First-principles data

[PBEsol] La6Ge2SeS3 (C2): K_0 = 74 GPa
[MACE-MPA-0 (machine-learned potential)] ordered Ta0.75Nb0.25W0.5Mo0.5 (No. 107): K_0 = 279 GPa
[PBEsol] Fr2KIBr2 (No. 12): K_0 = 11 GPa
[PBEsol] Ga7As4Sb3 (No. 160): K_0 = 59 GPa
[AM05] SrMgAgSn2 (No. 119): K_0 = 51 GPa
[PET-OMat-S (machine-learned potential)] ordered Sn0.25Ge0.25Si0.5O2 (No. 65): K_0 = 224 GPa
[PET-MAD-S 1.6 (machine-learned potential)] Mg2Zn5O7 (No. 160): K_0 = 140 GPa
[PET-OMat-S (machine-learned potential)] B4P2AsSb (No. 160): K_0 = 129 GPa
[PBEsol] pyrite-type MgSe2: K_0 = 55 GPa
[PBEsol] AuPd2Zn (No. 123): K_0 = 174 GPa
[PBEsol] CdZn2STe2 (No. 21): K_0 = 59 GPa
[PBEsol] Li2GeS3 (Imm2): K_0 = 38 GPa
[PET-OMat-S (machine-learned potential)] Cs2CdSnCl6 (No. 225): K_0 = 27 GPa
[r2SCAN] MgCdHgSe3 (No. 8): K_0 = 50 GPa
[PBEsol] NaLiMgCl4 (P2/m): K_0 = 22 GPa
[MACE-MPA-0 (machine-learned potential)] InAl7N5As3 (No. 6): K_0 = 118 GPa
[r2SCAN] InGa2Al2Sb5 (I-4m2): K_0 = 53 GPa
[PET-MAD-S 1.6 (machine-learned potential)] In2GaAl3Sb6 (No. 21): K_0 = 47 GPa
[rVV10] VZnSe2 (P-4m2): K_0 = 22 GPa
[MACE-MPA-0 (machine-learned potential)] ScAgPdIn (No. 216): K_0 = 90 GPa
[PBEsol] Ca2SiO4 (Fddd): K_0 = 105 GPa [experimental value: Ca2SiO4 (P21/c): bulk modulus 103 GPa (powder)]
[PET-OMAD-S (machine-learned potential)] Sr2CaSe3 (No. 164): K_0 = 46 GPa
[PET-MAD-S 1.6 (machine-learned potential)] Tl2PdHgCl6 (C2/m): K_0 = 15 GPa
[SevenNet-0+D3(BJ) (machine-learned potential)] SrPbHf2O6 (No. 44): K_0 = 167 GPa
[PBEsol] ordered NaSn0.5Ge0.5Br3 (No. 146): K_0 = 15 GPa
[SevenNet-l3i5+D3(BJ) (machine-learned potential)] ordered Bi2Se1.5S0.5Te (No. 6): K_0 = 27 GPa
[PBEsol] NaNbTe2 (No. 187): K_0 = 50 GPa
[PBEsol] anatase (titanium(IV) oxide): K_0 = 190 GPa [experimental value: bulk modulus 183 GPa (anatase)]
[PET-MAD-S 1.6 (machine-learned potential)] Ag2AlAsS4 (No. 1): K_0 = 40 GPa
[PBEsol] ordered CdSe0.25S0.5Te0.25 (No. 6): K_0 = 53 GPa
[PET-OMat-S (machine-learned potential)] Li2ZnSnSe2Te2 (No. 5): K_0 = 30 GPa
[PBEsol] Mg4ZrAg (No. 123): K_0 = 56 GPa